Calculations on GaOF [R3m, no. 160] (at 6 gigapascals) with HSE06+D3 (remark: without LO-TO splitting) yield a highest optical phonon frequency at Γ of 601 cm⁻¹.
Calculations on Zn2HgSe2Te [Cm] (+1.5% shear strain between [100] and [010]) with Stillinger-Weber (force field) yield a lowest zone-center optical phonon frequency (negative if imaginary) of 45.42 cm⁻¹.
With PET-OMAD-S+D3(BJ) (machine-learned potential), we obtain for trigonal Se [P3₁21, no. 152] (biaxial ε∥ = -2%, (0001) plane) (remark: doubtful: it relaxed to a cell whose proportions differ from the given one's by over 8%) a V/N of 22 Å3/atom. In the lab, unstrained Se (P3121) shows a volume of 27.26 Å³/atom (diffraction).
Calculations on tetragonal WCaO₄ (under +3.38% shear between [110] and [001]) with PET-MAD-S 1.6 (machine-learned potential) yield a lowest zone-center optical phonon frequency (negative if imaginary) of 85.38 cm⁻¹.
With HSE12+SOC, we obtain for Bi₂SrBa₃O [Immm, no. 71] a harmonic average of the effective mass of holes over crystal directions of 0.152 m₀, a G_VRH of 22.99 GPa, a VRH Young's modulus of 57.10 GPa, a highest Γ-point phonon frequency of the simulation cell of 244.6 cm⁻¹, a polycrystalline Poisson's ratio ν (Hill average) of 0.241 and a longitudinal wave speed cL in a polycrystal of 3.294 km s⁻¹.
With MACE-MPA-0 (machine-learned potential), we obtain for CaMg3Se4 [Cm] a G_VRH of 11.56 GPa, a VRH Young's modulus of 31.80 GPa, a highest Γ-point phonon frequency of the simulation cell of 272.3 cm⁻¹, a polycrystalline Poisson's ratio ν (Hill average) of 0.375, a longitudinal wave speed cL in a polycrystal of 4.354 km s⁻¹ and a polycrystalline transverse sound velocity of 1.946 km s⁻¹.
With PET-OMAD-S (machine-learned potential), we obtain for AgCuCaBa [Amm2, no. 38] a heat of formation of -0.1 eV/atom.
With MACE-MPA-0 (machine-learned potential), we obtain for MnNi2Al [Fm-3m] a heat of formation of -0.4 eV/atom. When MnNi2Al (alloy, Pm-3m) is measured, the formation enthalpy is -128 kJ/mol, or -0.3317 eV/atom (high-temperature direct reaction calorimetry).
Calculations on PbSnSSe [R3m] (+1.6% biaxial strain in the (0001) plane) with PET-OMat-S (machine-learned potential) (remark: without LO-TO splitting) yield a highest optical phonon frequency at Γ of 210 cm⁻¹.
With DFT (PBEsol), we obtain for AlZnPd₃Ca [P2/m, no. 10] a θD from the mean sound velocity of 328.8 K.
Calculations on AlTa [Immm, no. 71] with HSE06 hybrid DFT yield a calculated band-gap energy of 0.0 eV. In the lab, AlTa (phase not stated) shows a band gap of 0 eV (metallic, no gap).
With HSE06 hybrid DFT, we obtain for Pb₂SnSSe₂ [P-3m1, no. 164] a calculated min. direct gap of 0.442 eV.
With revPBE0, we obtain for MnNiF6 [R-3] a net magnetization of 0.6 Bohr magnetons per atom. When MnNiF6 (R-3) is measured, the saturation moment per atom is 0.569 μB (LiSbF6 type, 4.2 K, magnetization vs 1/H).
With DFT (PBEsol), we obtain for Co₂WTa₃ [Fmm2, no. 42] (biaxial ε∥ = -0.75%, (001) plane) a lowest zone-center optical phonon frequency (negative if imaginary) of 93.23 cm⁻¹.
Calculations on MoBa₃O₆ [C2/m, no. 12] (biaxial ε∥ = +0.75%, (001) plane) with r2SCAN meta-GGA yield a V/N of 17 Å3/atom.
Calculations on V₂MgS₄ [C2/m, no. 12] with r2SCAN meta-GGA (remark: doubtful: a missing or small moment may come from starting with too little spin, or none) yield an average first-shell bond length around the S site of 2.458 Å.
Calculations on HfSSe [C2/m, no. 12] (same cell size and shape as PtSSe) with rVV10 yield a lowest zone-center optical phonon frequency (negative if imaginary) of 49.65 cm⁻¹.
Calculations on Mg₂Si₂P₃As [C2, no. 5] with DFT (PBEsol) (remark: doubtful) yield a mean high-frequency relative permittivity of 9.217 and a static refractive index n(0) averaged over directions of 3.036.
With DFT (PBEsol), we obtain for SnAgZr₄C₂ [P-6m2, no. 187] a G_VRH of 59.72 GPa, a VRH Young's modulus of 155.6 GPa, a c11 of 242.5 GPa, a c12 of 87.60 GPa, a c13 of 77.03 GPa and a c33 of 217.9 GPa.
Calculations on HfScMg [P4/nmm, no. 129] with optB88-vdW yield a V/N of 23 Å3/atom.
Calculations on Ga₆Ca₄O₁₃ [I-43m, no. 217] with DFT (PBEsol) yield an electron effective mass m* of 0.42 m₀.
With r2SCAN meta-GGA, we obtain for MgCdSSe [R3m, no. 160] (biaxial ε∥ = -1.5%, (0001) plane) an a-axis lattice constant of 4.113 Å, a c-axis lattice parameter of 41.40 Å, a D_calc of 4.070 g/cc, a ⟨dNN⟩ of 2.509 Å, a smallest first-neighbour distance of cadmium of 2.538 Å and a longest Cd bond length in the first coordination shell of 2.639 Å.
Calculations on BaSr [Pmmn] with PET-OMAD-S (machine-learned potential) yield a heat of formation of 0.0 eV/atom.
With Stillinger-Weber (force field), we obtain for wurtzite CdSe (biaxial ε∥ = -1.5%, (0001) plane) a V/N of 27 Å3/atom. In the lab, unstrained CdSe (P63mc) shows a volume of 28.05 Å³/atom (diffraction).
Calculations on SrLi₂Ag₂P₂ [R-3m, no. 166] with HSE06 hybrid DFT yield a calculated min. direct gap of 1.201 eV.
Calculations on GeSi₂ [P3m1, no. 156] (uniaxial strain ∥ [0001]: +2.4%) with PBEsol on HSE06 bands + spin-orbit coupling yield a p-type carrier mobility at 300 K (orientational average) of 2595 cm²/Vs and a 300 K mobility of holes averaged over directions perpendicular to the stress of 3506 cm²/Vs.
With vdW-DF2, we obtain for Mo2CSi [Imm2] (remark: doubtful: the cells may differ in a second way, such as a distortion that only some of them made, so their differences needn't come from the stated change) a density of states within about 0.2 eV of the Fermi energy of 0.629 states/eV per atom and a mean Fermi velocity ⟨vF⟩ of 3.572 10⁵ m/s.
With r2SCAN+SOC, we obtain for Mg3RhGa2 [Immm] a V/N of 18 Å3/atom.
With rVV10, we obtain for BiSb₃Te₆ [Pm, no. 6] (remark: doubtful: the gap is so narrow that the bands may be crossed or inverted) a calculated band-gap energy of 0.0 eV. As measured, BiSb3Te6 (alloy, R-3m) has a band gap of 0.17 eV (FTIR absorption edge).
Calculations on BaRuCuGe2 [I-4m2] with r2SCAN meta-GGA yield a ρ × λ parallel to the c axis of 101.0 10⁻¹⁶ Ω m².
With PBEsol+DMFT, we obtain for Ta5Mo [C2/m] a largest screened d-shell local moment in the paramagnetic phase of 0.075 Bohr magnetons, a largest unscreened (instantaneous) d-shell local moment of 1.712 Bohr magnetons and a QP mass enhancement of 1.009.
Calculations on YSF [P-6m2] with r2SCAN meta-GGA yield a mean high-frequency relative permittivity of 5.269, a static refractive index n(0) averaged over directions of 2.295 and a refractive index difference ne − no of 0.025.